Computed values

Crystal & Symmetry & Case & measured & Theory & Remark & Result \\
\hline
SiGeS2Se2 & Imma & - & - & SevenNet-l3i5+D3(BJ) (machine-learned potential) & doubtful: it relaxed to a cell whose proportions differ from the given one's by over 8% & Voigt–Reuss–Hill shear modulus 7.38 GPa; E_VRH 19.26 GPa; highest phonon frequency at q = 0 for the cell used in the calculation 509.9 cm-1; mixing energy relative to SiSSe and GeSSe in the Cmmm structure 2.541 meV/atom; Hill-averaged Poisson ratio 0.305 \\
Hf2Ge & I4/mcm, #140 & - & - & r2SCAN meta-GGA & - & DOS near EF (about ±0.4 eV) 0.376 states/eV per atom \\
Ba2WO5 & Pnma, #62 & ε_[001] = +2%, uniaxial & - & r2SCAN meta-GGA & without LO-TO splitting & highest-frequency Γ mode without LO–TO splitting 841 cm-1 \\
ScBiSe & I4/mmm, #139 & - & - & HSE06 hybrid DFT & - & calculated band gap Eg 0.00 eV \\
InAl3P3Sb & Amm2, #38 & - & - & HSE06 hybrid DFT & - & CBM effective mass 0.30 m₀ \\
TiVTa2O8 & Imm2 & - & - & HSE06 hybrid DFT & doubtful & calculated band gap Eg 0.83 eV \\
BaSrMgMoO6 & F-43m, #216 & pressurized to 20 GPa & - & r2SCAN meta-GGA & without LO-TO splitting & highest-frequency Γ mode without LO–TO splitting 911 cm-1 \\
Li7TaO6 & R3, #146 & ε_[0001] = +2.4%, uniaxial & - & HSE06 hybrid DFT & - & calculated band gap Eg 6.08 eV \\
V4AuAlC2 & P-6m2, #187 & - & - & OFR2 & - & DOS near EF (about ±0.2 eV) 0.514 states/eV per atom \\
Rb3Sc3TeSe5 & Cm & - & - & r2SCAN meta-GGA & - & D_calc 4.406 g/cm3; average nearest-neighbor distance ⟨dNN⟩ 2.893 Å; length of lattice vector a 7.056 Å; cell parameter along the b axis 12.22 Å; unit-cell parameter c 8.329 Å; β angle of the conventional unit cell 106.4 deg \\
scheelite-type bismuth arsenate & - & (110) in-plane biaxial strain of -1% & unstrained BiAsO4 (I41/a): volume = 12.58 Å³/atom (diffraction) & DFT-LDA & - & mean atomic volume 12.4 Å^3/atom \\
CsLiTeBr4Cl2 & C2, #5 & - & - & LAK & doubtful: it includes the strain energy of another functional's geometry & mixing energy relative to CsLiTeCl6 and CsLiTeBr6 in the P312 structure -2.398 meV/atom \\
MgPd5 & Cmmm, #65 & - & - & PET-OMat-S (machine-learned potential) & without LO-TO splitting & highest-frequency Γ mode without LO–TO splitting 252 cm-1 \\
CsRb3Ni2O4 & Amm2 & - & - & r2SCAN meta-GGA & without LO-TO splitting & highest-frequency Γ mode without LO–TO splitting 849 cm-1 \\
BaPb5Sr2Ta4O18 & P-6, #174 & - & - & DFT (PBEsol) & - & speed of sound (longitudinal, polycrystalline) 3.921 km s⁻¹; polycrystalline transverse sound velocity 1.824 km s⁻¹; Debye temperature (elastic) 243.3 K \\
Cs2YbCl4 & I4/mmm, #139 & biaxially strained by +1.5% in the (001) plane, cell otherwise fixed & - & DFT-LDA & without LO-TO splitting & highest-frequency Γ mode without LO–TO splitting 252 cm-1 \\
BeZnTe2 & Pmc21, #26 & - & - & PET-OMAD-S+D3(BJ) (machine-learned potential) & - & bulk modulus B0 59 GPa \\
ordered In0.5Ga0.5 & P4/mmm, #123 & - & - & AM05 & doubtful: it includes the strain energy of another functional's geometry & ΔHf 0.03 eV/atom \\
Pd2CuAgSn8 & I4/mmm & - & - & r2SCAN meta-GGA & - & DOS near EF (about ±0.4 eV) 0.389 states/eV per atom; highest phonon frequency at q = 0 for the cell used in the calculation 153.3 cm-1; mixing energy relative to PdAgSn4 and PdCuSn4 in the P4/mmm structure 0.350 meV/atom \\
magnesium sulfide (MgS) & F-43m, #216 & - & - & DFT-LDA & - & calculated band gap Eg 3.21 eV \\
HfPt4Se9Te & P3m1, #156 & (0001) in-plane biaxial strain of +0.8% & - & rMS-RPBEl & - & calculated band gap Eg 0.00 eV \\
MgLaPt2Al2 & P-3m1, #164 & - & - & rev-vdW-DF2 & doubtful: it includes the strain energy of another functional's geometry & ΔHf -0.92 eV/atom \\
Ge3TiO8 & Pmmm & - & - & DFT (PBEsol) & - & Debye temperature (elastic) 733.4 K \\
K2S & P42/mnm & - & K2S (Fm-3m): volume = 33.65 Å³/atom (diffraction) & r2SCAN meta-GGA & - & mean atomic volume 40.9 Å^3/atom \\